Task: estimate the PBEsol result for gamma-TiCu (space group P4/nmm) (at 8 GPa).
Answer: unit-cell parameter a 3.024 Å, c 5.757 Å, ρ 7.029 g/cm^3, mean nearest-neighbour (NN) spacing 2.524 Å, smallest first-neighbour distance of titanium 2.564 Å and first-shell Ti bond distance (max.) 3.078 Å
In the lab, TiCu (amorphous) at ambient pressure shows a density of 6.25 g/cm³. In the lab, TiCu (γ, B11, P4/nmm) at ambient pressure shows a = 3.12, c = 5.9 Å.

Q: What does PBE give for AlAuPt10P2 (space group Pmmm, No. 47) ((001) biaxial strain, ε = +0.75%)?
A: The unit-cell parameter a is 3.940 Å, the lattice constant b is 7.142 Å, the c is 7.819 Å, the ρ is 16.88 g/cm^3, the mean nearest-neighbour (NN) spacing is 2.518 Å and the smallest first-neighbour distance of gold is 2.880 Å.

Q: What does rev-vdW-DF2 give for CrWTe4 (space group P-6m2, No. 187) ((0001) biaxial strain, ε = +2.4%)?
A: The unit-cell parameter a is 3.666 Å, the c is 13.44 Å, the ρ is 7.918 g/cm^3, the mean nearest-neighbour (NN) spacing is 2.728 Å, the smallest first-neighbour distance of tungsten is 2.760 Å and the first-shell W bond distance (max.) is 2.760 Å.

Q: What does PBEsol give for ZnBe3S3Se (space group R3m, No. 160)?
A: The unit-cell parameter a is 3.556 Å, the c is 35.26 Å, the ρ is 3.452 g/cm^3 and the mean nearest-neighbour (NN) spacing is 2.146 Å.

Task: estimate the PBEsol result for ScFeLa2O6 (space group P4/mmm, No. 123).
Answer: unit-cell parameter a 3.934 Å, c 7.736 Å, ρ 6.583 g/cm^3 and mean nearest-neighbour (NN) spacing 2.077 Å

Q: What does r2SCAN give for K2SeBr6 (space group Fm-3m) (+2% uniaxial strain along [111])?
A: The unit-cell parameter a is 10.53 Å, the ρ is 3.621 g/cm^3, the mean nearest-neighbour (NN) spacing is 2.828 Å, the smallest first-neighbour distance of bromine is 2.580 Å, the first-shell Br bond distance (max.) is 2.580 Å and the average transverse strain is -0.447 %.
In experiments on unstrained K2SeBr6 (K2PtCl6 type (J1_1), Fm-3m), a = 10.38 Å.

Q: What does PBE give for beta-Ge3N4 (space group P63/m) (started as P63/m)?
A: The unit-cell parameter a is 8.157 Å, the c is 3.124 Å, the ρ is 5.054 g/cm^3, the mean nearest-neighbour (NN) spacing is 1.860 Å and the shortest Ge nearest-neighbor distance is 1.858 Å.
In the lab, it shows a = 8.038, c = 3.074 Å (powder). In the lab, Ge3N4 (phase not stated) shows a density of 5.25 g/cm³ (300 K).

Q: What does PBE+U give for LiNiFeF6 (space group P321)?
A: The unit-cell parameter a is 8.696 Å and the c is 4.612 Å.

Task: estimate the PBEsol result for CdZn3Mg2O6 (space group Cm, No. 8) (under uniaxial strain of -1.5% in the [010] direction).
Answer: unit-cell parameter a 12.11 Å, lattice constant b 3.252 Å, c 7.850 Å, ρ 5.029 g/cm^3, mean nearest-neighbour (NN) spacing 1.983 Å and smallest first-neighbour distance of cadmium 2.156 Å

Q: What does PBE give for AlB2 (space group P6/mmm, No. 191)?
A: The unit-cell parameter a is 3.009 Å, the c is 3.285 Å, the ρ is 3.133 g/cm^3 and the mean nearest-neighbour (NN) spacing is 1.955 Å.
When it is measured, a = 3, c = 3.24 Å (hexagonal) and the density is 3.19 g/cm³ (hexagonal, X-ray).

Task: estimate the PBEsol result for Ni2Pd (space group P-3m1, No. 164).
Answer: unit-cell parameter a 2.597 Å, c 6.162 Å, ρ 10.32 g/cm^3 and mean nearest-neighbour (NN) spacing 2.475 Å

Q: What does PBEsol give for Ti2PbBaO6 (space group Amm2, No. 38)?
A: The unit-cell parameter a is 7.850 Å, the lattice constant b is 5.635 Å, the c is 5.692 Å, the ρ is 7.074 g/cm^3, the mean nearest-neighbour (NN) spacing is 2.031 Å and the smallest first-neighbour distance of lead is 2.454 Å.

Task: estimate the PBEsol result for Al6NP2As3 (space group P3m1).
Answer: unit-cell parameter a 3.827 Å, c 18.77 Å, ρ 3.226 g/cm^3 and mean nearest-neighbour (NN) spacing 2.280 Å

Task: estimate the PBEsol result for HfTiCN (space group R3m, No. 160).
Answer: unit-cell parameter a 3.126 Å, c 15.24 Å, ρ 9.745 g/cm^3, mean nearest-neighbour (NN) spacing 2.186 Å, smallest first-neighbour distance of titanium 2.159 Å and first-shell Ti bond distance (max.) 2.189 Å

Task: estimate the PBEsol result for Co2V (space group P-3m1, No. 164).
Answer: unit-cell parameter a 2.504 Å, c 6.105 Å, ρ 8.458 g/cm^3 and mean nearest-neighbour (NN) spacing 2.472 Å

Task: estimate the PBE result for InGaN2 (space group P3m1) (at 6 GPa).
Answer: unit-cell parameter a 3.345 Å, c 5.492 Å, ρ 6.631 g/cm^3, mean nearest-neighbour (NN) spacing 1.991 Å, smallest first-neighbour distance of indium 2.098 Å and first-shell In bond distance (max.) 2.163 Å

Task: estimate the PBE result for a sheet of AgF2 (remark: doubtful).
Answer: unit-cell parameter a 4.084 Å and geometric thickness (center to center of the outermost atoms) 1.778 Å

Q: What does PBE give for rhombohedral BaTiO3 (space group R3m) (at 5 GPa)?
A: The unit-cell parameter a is 5.670 Å, the c is 6.970 Å, the ρ is 5.987 g/cm^3, the mean nearest-neighbour (NN) spacing is 2.067 Å, the smallest first-neighbour distance of barium is 2.779 Å and the first-shell Ba bond distance (max.) is 2.907 Å.
Measurements on BaTiO3 (P4mm) at ambient pressure find a density of 6.02 g/cm³ (300 K). Measurements on BaTiO3 (R3m) at ambient pressure find a = 5.655, c = 6.955 Å (diffraction).

Q: What does PBEsol give for CaIn2Si2 (space group P4mm)?
A: The unit-cell parameter a is 4.349 Å, the c is 7.152 Å, the ρ is 4.000 g/cm^3, the mean nearest-neighbour (NN) spacing is 2.774 Å, the smallest first-neighbour distance of silicon is 2.685 Å and the first-shell Si bond distance (max.) is 3.168 Å.

Task: estimate the PBE+D3(BJ) result for HfCl4 (space group P2/c, No. 13) ((001) biaxial strain, ε = +1.5%).
Answer: unit-cell parameter a 6.401 Å, lattice constant b 7.498 Å, c 6.161 Å, ρ 3.814 g/cm^3, mean nearest-neighbour (NN) spacing 2.376 Å and smallest first-neighbour distance of chlorine 2.309 Å
Measurements on HfCl4 (P2/c) find a = 6.327, b = 7.377, c = 6.2 Å (diffraction, on the paper's own axes). Measurements on unstrained HfCl4 (P2/c) find a density of 3.9 g/cm³.

Task: estimate the PBE result for delta-MoN (space group P6_3mc, No. 186) (P = 10 GPa).
Answer: unit-cell parameter a 5.674 Å, c 5.631 Å, ρ 9.302 g/cm^3 and mean nearest-neighbour (NN) spacing 2.134 Å
In the lab, MoN (hexagonal, P63mc) at ambient pressure shows a = 5.725, c = 5.608 Å (superstructure cell with doubled axes). In the lab, MoN (phase not stated) at ambient pressure shows a density of 9180 kg/m³.

Task: estimate the PBE result for Ga2InN3 (space group P6_3mc, No. 186) ((0001) biaxial strain, ε = -1%).
Answer: unit-cell parameter a 3.302 Å, c 16.49 Å, ρ 6.319 g/cm^3, mean nearest-neighbour (NN) spacing 1.988 Å, smallest first-neighbour distance of nitrogen 1.941 Å and first-shell N bond distance (max.) 2.193 Å

Q: What does PBE give for In3GaAlSb5 (space group P1) (Cm order with 37% unlike pairs)?
A: The unit-cell parameter a is 4.567 Å, the lattice constant b is 7.923 Å, the c is 10.25 Å, the ρ is 5.147 g/cm^3 and the mean nearest-neighbour (NN) spacing is 2.767 Å.

Task: estimate the r2SCAN+rVV10 result for Ge4SSe3 (space group Pm, No. 6) (under uniaxial strain of +1% in the [100] direction).
Answer: unit-cell parameter a 4.565 Å, lattice constant b 3.742 Å, c 10.86 Å, ρ 5.011 g/cm^3, mean nearest-neighbour (NN) spacing 2.503 Å and smallest first-neighbour distance of germanium 2.416 Å

Q: What does PBEsol give for Ti2CN (space group R-3m, No. 166)?
A: The unit-cell parameter a is 3.006 Å, the c is 29.46 Å, the ρ is 5.261 g/cm^3, the mean nearest-neighbour (NN) spacing is 2.114 Å, the smallest first-neighbour distance of titanium is 2.108 Å and the first-shell Ti bond distance (max.) is 2.144 Å.

Q: What does PBE give for CeNi4Si (space group Cmmm)?
A: The unit-cell parameter a is 5.080 Å, the lattice constant b is 8.156 Å, the c is 4.026 Å, the ρ is 8.023 g/cm^3, the mean nearest-neighbour (NN) spacing is 2.463 Å and the smallest first-neighbour distance of cerium is 2.766 Å.

Task: estimate the PBE result for Ti2ZrBa3O9 (space group Amm2, No. 38).
Answer: unit-cell parameter a 4.101 Å, lattice constant b 17.49 Å, c 5.853 Å, ρ 5.878 g/cm^3 and mean nearest-neighbour (NN) spacing 2.135 Å

Q: What does PBEsol give for rutile TiO2 (space group P42/mnm)?
A: The unit-cell parameter a is 4.594 Å, the c is 2.943 Å, the ρ is 4.270 g/cm^3, the mean nearest-neighbour (NN) spacing is 1.944 Å, the smallest first-neighbour distance of titanium is 1.944 Å and the first-shell Ti bond distance (max.) is 1.977 Å.
Experimentally, it has a = 4.594, c = 2.962 Å (rutile) and a density of 4.26 g/cm³ (rutile, white pigment).

Task: estimate the PBE result for Bi2RuFeO6 (space group R3) (-3% biaxial strain in the (0001) plane).
Answer: unit-cell parameter a 5.495 Å, c 14.52 Å, ρ 8.801 g/cm^3, mean nearest-neighbour (NN) spacing 2.068 Å, smallest first-neighbour distance of iron 1.963 Å and first-shell Fe bond distance (max.) 2.170 Å

Q: What does PBEsol give for Ti2LaKO6 (space group P4/mmm, No. 123)?
A: The unit-cell parameter a is 3.887 Å, the c is 7.804 Å, the ρ is 5.208 g/cm^3, the mean nearest-neighbour (NN) spacing is 2.092 Å, the smallest first-neighbour distance of lanthanum is 2.638 Å and the first-shell La bond distance (max.) is 2.748 Å.

Q: What does PBEsol give for MoNbTaP3 (space group P3m1, No. 156) ((0001) biaxial strain, ε = -1%)?
A: The unit-cell parameter a is 3.228 Å, the c is 9.876 Å, the ρ is 8.619 g/cm^3, the mean nearest-neighbour (NN) spacing is 2.476 Å, the smallest first-neighbour distance of tantalum is 2.507 Å and the first-shell Ta bond distance (max.) is 2.510 Å.

Q: What does PBE+D3(BJ) give for 1T-SnSe2 (space group P-3m1) (+2% biaxial strain in the (0001) plane)?
A: The unit-cell parameter a is 3.911 Å, the c is 5.849 Å, the ρ is 5.928 g/cm^3, the mean nearest-neighbour (NN) spacing is 2.748 Å, the smallest first-neighbour distance of tin is 2.748 Å and the first-shell Sn bond distance (max.) is 2.748 Å.
As measured, unstrained SnSe2 (P-3m1) has a = 3.81, c = 6.14 Å (single crystal). As measured, unstrained SnSe2 (trigonal, P-3m1) has a density of 6.01 g/cm³.